First-principles data

compound; symmetry; method; volume [Å³ per atom]; expt.
Cs2 Pd3 Si3; No. 189; DFT-PBEsol; 27.5; -
Bi2 K2 Sr1 Zn1; No. 166; DFT-HSE06; 39.6; -
Fe2 Mn1 P1; No. 225; DFT-r2SCAN; 10.7; -
Al3 Si1 Sr1; No. 123; DFT-r2SCAN; 21.2; -
In1 P1 S4; No. 82; DFT-r2SCAN; 24.9; volume = 23.87 Å³/atom (diffraction)
In1 O6 Sb1 Ti1; No. 102; DFT-HSE06; 11.5; -
Ba2 O3 Pb1; No. 8; r2SCAN+rVV10; 20.1; -
K1 Pt2 Sb2 Y1; No. 194; DFT-PBEsol; 25.4; -